First-principles data

When Sc2Mo4Zn3C3 (space group No. 15) is calculated with DFT-r2SCAN, the volume is 14 Å³/atom.
We ran DFT-r2SCAN on BaAg2CrS4 (space group No. 23) and found that its volume is 23 Å³/atom.
We ran DFT-r2SCAN on Mg3PtAg2 (space group No. 123) and found that its volume is 17 Å³/atom.
When Ca2Pd9Ga3 (space group No. 15) is calculated with DFT-r2SCAN, the volume is 17 Å³/atom.
We ran DFT-r2SCAN on SrSbO2I (space group No. 63) and found that its volume is 22 Å³/atom.
When BaCuPd2F8 (space group P-1) is calculated with DFT-r2SCAN, the volume is 15 Å³/atom.
We ran DFT-r2SCAN on Ta4Au (space group Fmmm) and found that its volume is 18 Å³/atom.
When NbNiCuZn (space group No. 216) is calculated with DFT-r2SCAN, the volume is 13 Å³/atom.
When Cs8AuI3Br4 (space group No. 166) is calculated with r²SCAN+rVV10, the volume is 50 Å³/atom.
When In3Cr2Cl7 (space group No. 12) is calculated with r²SCAN+U+rVV10, the volume is 25 Å³/atom.
We ran DFT-r2SCAN on ordered IrIn0.2Ga0.8 (space group No. 123) and found that its volume is 14 Å³/atom.
As measured, Al4(PO4)3(OH)3 (C2/c) has a volume of 9.54 Å³/atom (diffraction). We ran DFT-r2SCAN on Al4(PO4)3(OH)3 (space group C2/c) and found that its volume is 10 Å³/atom.